delta-titanium hydride
functional: HSE06
net spin moment: 0.11 Bohr magnetons per atom

hexagonal close-packed thallium
functional: revTPSS
speed of sound for longitudinal waves: 2.00 km/s
shear-wave speed: 0.825 km/s
T_Debye: 88.7 K
observed: longitudinal speed of sound 1630 m/s (293 K), transverse speed of sound 480 m/s, Debye temperature 78.5 K (low-temperature value)

hcp thulium (space group P6_3/mmc, hexagonal)
functional: PET-OMat, Reuss's bound at 300 K, on a structure that the potential relaxed and DFT didn't
bulk modulus B0: 39 GPa
observed: bulk modulus 44.4 GPa (300 K)

BiO12Pb3V3 (space group Cc, monoclinic)
functional: PBE+D3
calculated minimum direct band gap: 2.68 eV

AgAuTe4 (space group P2/c)
functional: GGA-PBE
bulk modulus B0: 27 GPa
observed: bulk modulus 41.1 GPa (low-pressure monoclinic P2/c, single crystal, 300 K, high-pressure XRD)

GaS8V4 (space group F-43m, cubic)
functional: vdW-DF2
a-axis lattice constant: 10.007 angstrom
observed: a = 9.661 Å (300 K, X-ray powder diffraction)

FeSi2 (space group Cmce)
functional: r2SCAN+rVV10
net spin moment: 0.00 Bohr magnetons per atom

molybdenum diiodide (space group Cmce, orthorhombic)
functional: LDA
formation energy per atom: -0.39 eV/atom
observed: formation enthalpy -105 kJ/mol